Compound & Space group & Case & Functional & Remark & Result & measured \\
\hline
wurtzite InAs & P63mc & - & HSEsol & - & calculated minimum direct band gap 0.337 eV & InAs (wurtzite, P63mc): band gap 0.48 eV (nanostructure, 10 K, polarized photocurrent spectroscopy) \\
(100) Co$_2$C surface & Pnnm & 4.3 Å thick layer & DFT (r2SCAN) & doubtful & work function φ 4.45 eV & - \\